First-principles data

* ordered Sc₀.₂₅In₀.₂₅Al₀.₅N (P4̄m2), at 5 GPa: r2SCAN+rVV10 volume 12 Å³ per atom
* ordered Ga₀.₂₅Al₀.₇₅N (P3m1), at 20 GPa: HSE06 theoretical smallest direct gap 5.408 eV [lab value: Ga0.25Al0.75N (alloy, wurtzite, P63mc): band gap 5.25 eV (film, 300 K, deep-UV photoluminescence)]
* GaAl₂B₂N₅ (R3m), -1.5% biaxial strain parallel to (0001): r2SCANh theoretical smallest direct gap 4.945 eV
* CGe₉Si₂ (P3m1): WC density of states within about 0.4 eV of the Fermi level 0.097 states/eV per atom
* AlB₂N₃ (I4̄m2), (110) in-plane biaxial strain of +2.25%, no out-of-plane cell relaxation: HSE12 theoretical band gap 4.7 eV
* Fe₃Al₂Si (P3̄m1): r²SCAN transverse speed of sound in a polycrystal 4.066 km/s, elastic Debye temperature 603.9 K
* ZrSn₂SSe₅ (P3m1), at the lattice parameters of TiSn₂SSe₅: rVV10 (remark: without LO-TO splitting) highest zone-center phonon frequency 304 cm⁻¹
* BiGaF6 (R-3), -1% biaxial strain in the (11-20) plane: LDA energy relative to the unstrained cell 0.576 meV/atom, mean in-plane stress, positive in tension -0.690 GPa
* Ir₂CuAl (P4/mmm): PET-OMAD-S (machine-learned potential) (remark: without LO-TO splitting) highest zone-center phonon frequency 317 cm⁻¹
* Mo₂GaC (P6̄m2): PBEsol resistivity at 300 K 25 μΩ cm
* Sr₂NiCuAs₂ (P6̄m2), at the lattice parameters of Sr₂NiCuP₂: PBEsol+DMFT largest lasting moment of a d shell in the paramagnet 0.111 μB, largest instantaneous moment of a d shell 0.933 μB, mass enhancement of the quasiparticles 1.276
* AgCuCdGeS₄ (I4̄): PET-MAD-S 1.6 (machine-learned potential) formation energy -0.5 eV per atom
* HgZn3SeTe3 (R3m), at 2 GPa: r2SCANh volume 28 Å³ per atom
* Pt₂Zn₄AlSi (P6̄m2): HSE06 theoretical band gap 0.0 eV
* Co₂NiAl (P4/mmm), at 6 GPa: r²SCAN lowest optical phonon at the zone centre (negative if imaginary) 193.0 cm⁻¹
* NiAs-type ScTe (P63/mmc): PBEsol (remark: doubtful) mean Fermi velocity 3.121 10⁵ m/s
* AgAl₃As₂Te₂ (P4̄m2), -0.8% biaxial strain parallel to (100): r²SCAN volume 26 Å³ per atom
* Zr2SnS6 (C2/m): HSEsol+SOC theoretical band gap 1.4 eV
* MgLaNi₂P₂ (P3̄m1), -0.5% biaxial strain parallel to (112̄0): PBEsol density of states within about 0.2 eV of the Fermi level 0.471 states/eV per atom, energy relative to the unstrained cell 0.518 meV/atom, mean in-plane stress, positive in tension -1.129 GPa
* VGeP (P4/nmm): revTPSS density of states within about 0.2 eV of the Fermi level 0.294 states/eV per atom
* TaPt₂SSe₅ (P3m1), -0.8% biaxial strain parallel to (0001): HSE06+D3(BJ) volume 20 Å³ per atom
* ordered Ba₀.₅Sr₁.₅MgAs₂ (Cm): r²SCAN density 4.157 g/cm³, mean distance to the nearest neighbour 2.869 Å, lattice constant a 16.71 Å, lattice constant b 4.467 Å, lattice constant c 8.011 Å, β of the conventional cell 90.73 °
* CaIn₄Bi₂ (C2/m): PBEsol density of states within about 0.2 eV of the Fermi level 0.486 states/eV per atom, shear modulus (Hill average) 11.29 GPa, Young's modulus (Hill average) 31.19 GPa, Poisson's ratio (Hill average) 0.381, longitudinal speed of sound in a polycrystal 2.717 km/s, transverse speed of sound in a polycrystal 1.190 km/s
* ordered KSbS₀.₅TeSe₀.₅ (P1): MS-B86bl (remark: doubtful) hole mass (harmonic mean over directions) 2.585 m_e
* Mg₂Cd₂Zn₂Se₅S (C2): r2SCAN+D4 mean electronic relative permittivity 5.485, long-wavelength refractive index (mean over directions) 2.342
* tin(IV) sulfide (P2₁): HSE06 theoretical band gap 2.6 eV [lab value: SnS2 (P-3m1): band gap 2.28 eV (single crystal, p-type, halogen-free vapor transport, 5% excess sulfur)]
* LaTiBiO₆ (P312): MACE-MPA-0 (machine-learned potential) (remark: without LO-TO splitting) highest zone-center phonon frequency 610 cm⁻¹
* Ba2BN2H (R-3m): PBEsol (remark: without LO-TO splitting) highest zone-center phonon frequency 1726 cm⁻¹
* InGa₃Al₂P₆ (C222): PBEsol mean electron effective mass 0.36 electron masses
* lithium indium sulfide (P3m1): r²SCAN hole mass (harmonic mean over directions) 0.681 m_e
* CaAcGaO4 (I4mm): TASK (remark: doubtful) hole mass (harmonic mean over directions) 3.526 m_e
* MgZnCd2Te4 (Cm), -1.5% biaxial strain in the (010) plane: PBEsol energy relative to the unstrained cell 3.155 meV/atom, mean in-plane stress, positive in tension -1.041 GPa